BaYF5 [P4/mmm], -0.75% biaxial strain in the (001) plane; hybrid DFT (HSE06); theoretical direct gap Eg,dir 8.768 eV
W3Te5Se [Cm]; DFT (r2SCAN); mh* (harmonic average over directions) 1.236 m_e
BaSi2 [P4_332]; hybrid DFT (HSE06); formation energy -0.39 eV per atom [lab value: BaSi2 (Pnma): formation enthalpy = -140 kJ/mol (powder, Knudsen effusion vapour pressures)]
Ti4Fe [I4/m], (001)-plane biaxial strain: +1.6%; BEEF-vdW; mean density of states in a window of roughly ±0.2 eV centred on EF 1.341 states/eV per atom; total energy per atom referenced to zero strain 4.655 meV/atom; direction-averaged in-plane stress σip (positive for tension) 3.625 GPa
MgWO4 [I41/a]; hybrid DFT (HSE06); theoretical direct gap Eg,dir 4.512 eV [lab value: MgWO4 (wolframite, P2/c): band gap = 4.06 eV (direct, optical absorption)]
Li2SiSSe2 [Cmc21]; PBEsol+D3; average volume per atom 21.0 Å3/atom
Li2ZnPbO4 [I-42m]; WC (remark: doubtful: it includes the strain energy of another functional's geometry); formation energy -1.44 eV per atom
Pb2CdSn2S5 [R-3m], (0001)-plane biaxial strain: +0.75%; TASK; theoretical direct gap Eg,dir 1.098 eV
Mg3V2O8 [Cmce]; mBEEF; theoretical direct gap Eg,dir 3.674 eV [lab value: optical gap = 3.85 eV (fundamental absorption boundary, optical absorption)]
Al3Sc2Au2Zn [P-4m2]; BLYP (remark: doubtful: it includes the strain energy of another functional's geometry); formation energy -0.50 eV per atom
ordered Sn0.75Ge0.25S [Pm]; DFT (LDA) (remark: without LO-TO splitting); ω_max(Γ) 293 1/cm
Na2SnTeO6 [R3], +2% axial strain in the [0001] direction; hybrid DFT (HSE06); theoretical band gap 4.44 eV
NbPd2 [Immm], at 2 GPa; hybrid DFT (HSE06); lowest zone-centre optic mode frequency (negative when imaginary) 137.8 1/cm
Mg2RuInGa2 [C2/m]; hybrid DFT (HSE06); bulk modulus B 90 GPa
ZrPbO4 [I-4m2]; hybrid DFT (HSE06); theoretical band gap 2.76 eV
Li2YAlO4 [I-42m]; HSE03; theoretical band gap 6.64 eV